First-principles data

potassium manganese chloride (P4/mbm, no. 127) by TPSS (remark: not the ground state) → maximum spin magnetic moment on a single atom 4.524 μ_B; vs measured: KMnCl3 (β, Pnma): ordered moment = 3.78 μB (for Mn, spiral magnetic structure)
MgZn5Te6 (P3m1), As substituting for Te (site 5 of 6), 1 in 18 by r²SCAN → lattice parameter a 4.321 Å, length of lattice vector c 21.50 Å, mean distance between the dopant and its 4 nearest neighbours 2.422 Å, per-atom volume change ΔV/V_0 -1.490 %
Sn2PtS6, sheet by PBEsol → ionization potential 6.29 eV
SrMnZrN3, (110) film, about 9 Å thick (on the ordered crystal's own axes), with Ca for the outermost Sr by HSE06 (remark: doubtful) → conduction band minimum below the vacuum level 2.72 eV
BaBF5 (Pmn21), (100) surface, 5.0 Å film by HSE06 → ionization potential 10.54 eV
dimolybdenum carbide (Pnnm, no. 58), (010) face, 10.4 Å thick layer by HSE06 → workfunction 3.66 eV; vs measured: Mo2C (phase not stated): work function = 4.74 eV
Pd2AuBi4 (R-3m, no. 166), (10-11) face, 3.9 Å thick layer by r2SCAN+SOC (remark: doubtful) → workfunction 4.31 eV
La2Pt2Si3Ge (Amm2, no. 38) by r²SCAN → transverse sound velocity v_t of the polycrystalline aggregate 2.664 km s⁻¹, θ_D^el 325.6 K
tin dioxide (I41/amd, no. 141) by r²SCAN → atomic volume 28.8 Å³ per atom; vs measured: SnO2 (P42/mnm): volume = 11.91 Å³/atom (diffraction)
NbRh5 (Cmmm) by v2-sregTM → N(E) within ~0.2 eV of E_F 0.784 states/eV per atom
ScAuSn (P63mc, no. 186), (10-10) face, 7.8 Å thick layer by HSEsol → workfunction 4.44 eV
L12 Pt3In, (311) face, 6.0 Å thick layer by HSE06 → workfunction 4.89 eV
strontium oxychloride (P63mc, no. 186), barium replacing strontium (Ba_{Sr}) (10-fold site), 1 out of 16 by LDA (remark: doubtful: it includes the strain energy of another functional's geometry) → substitution energy 0.04 eV
BaLa2ZnS5 (I4/mcm, no. 140), indium replacing zinc (In_{Zn}), 1 out of 4 by HSE06 → computed widest gap in the density of states around E_F 2.029 eV, computed E_LUMO − E_HOMO 0.000 eV
LuCo2Ge2 (I4/mmm, no. 139) by PET-OMat-S (machine-learned potential) → atomic volume 15.4 Å³ per atom
ordered GaP0.5As0.5 (Cm, no. 8) by LDA+SOC → computed widest gap in the density of states around E_F 0.791 eV, computed E_LUMO − E_HOMO 0.791 eV; vs measured: GaP0.5As0.5 (alloy, F-43m): band gap = 2.0 eV (300 K)